PBEsol run on rhombohedral LaVO3 (space group R-3c, rhombohedral) finished: net moment = 0.40 μB/atom
RPBE run on Fe7Pt4Ni3 (space group Pm) finished: net moment = 1.62 μB/atom
r²SCAN run on Ba2FeAs2O8 (space group C2/m) finished: net moment = 0.00 μB/atom
PBEsol run on rhombohedral ReCl6 (space group R-3, rhombohedral), under 4 GPa finished: net moment = 0.13 μB/atom
PBE+D3(BJ) run on trigonal Ag2VF6 (space group P-3m1, trigonal) finished: net moment = 0.11 μB/atom
PBE run on hexagonal NiFe (space group P-6m2, hexagonal) finished: net moment = 1.53 μB/atom; vs measured: Fe0.5Ni0.5 (alloy, Fm-3m): saturation moment per atom 1.69 μB (experimental value quoted from Swartzendruber et al.)
PBE run on orthorhombic SrRuO3 (space group Imma, orthorhombic), ε_biax = +3% in the (001) plane finished: net moment = 0.37 μB/atom; vs measured: unstrained SrRuO3 (orthorhombic perovskite, Pnma): saturation moment per atom 0.32 μB (single crystal, magnetization)
PBE+U run on LiMg6MnO8 (space group P4/mmm) finished: net moment = 0.25 μB/atom